modderite (CoAs) by GGA-PBEsol => density of states within about 0.2 eV of the Fermi level 0.676 states/eV per atom
orthorhombic PbHfO₃ (Pbam, no. 55), uniaxial [010] strain of +0.5% by GGA-PBE => volume 14 Å³ per atom [experimental value: unstrained PbHfO3 (Pbam): volume = 14.10 Å³/atom (100 K, diffraction)]
La3AlN (Pm-3m), on the lattice of Er3AlN by MS2 => density of states within about 0.2 eV of the Fermi level 0.474 states/eV per atom
BAlN₂ (P3m1, no. 156) by HSE06@PBE => calculated smallest direct gap 6.432 eV
AgAlTe₂ (Pm, no. 6), uniaxial [100] strain of -1.5% by GGA-PBEsol (remark: doubtful: the average over energy may be far from the value at the Fermi level itself, and can even change the other way) => density of states within about 0.4 eV of the Fermi level 0.456 states/eV per atom
B2 TiRu (Pm3̄m, no. 221) by GGA-PBEsol => volume 14 Å³ per atom [experimental value: volume = 14.42 Å³/atom (diffraction)]
Ni₃Cu₃Sn₂ (R3m, no. 160), under 20 GPa by vdW-DF-C09 => density of states within about 0.2 eV of the Fermi level 0.403 states/eV per atom
CrRh3Pb3Sn2 (Fmmm) by GGA-PBE => lattice constant a 5.820 Å, lattice constant b 9.741 Å, lattice constant c 26.85 Å
HfZrSe₄ (Cmmm, no. 65) by MACE-MPA-0 (machine-learned potential) => volume 27 Å³ per atom
Nb₂GeAs (P6₃/mmc, no. 194) by GGA-PBE (remark: doubtful: it includes the strain energy of another functional's geometry) => formation energy -0.4 eV per atom
VReS₄, two-dimensional structure by HSE => ionization potential 6.1 eV
Co₃Zn₂ (R3̄m, no. 166), ferromagnetic configuration by GGA-PBEsol (remark: doubtful: it includes the strain energy of another functional's geometry) => formation energy 0.0 eV per atom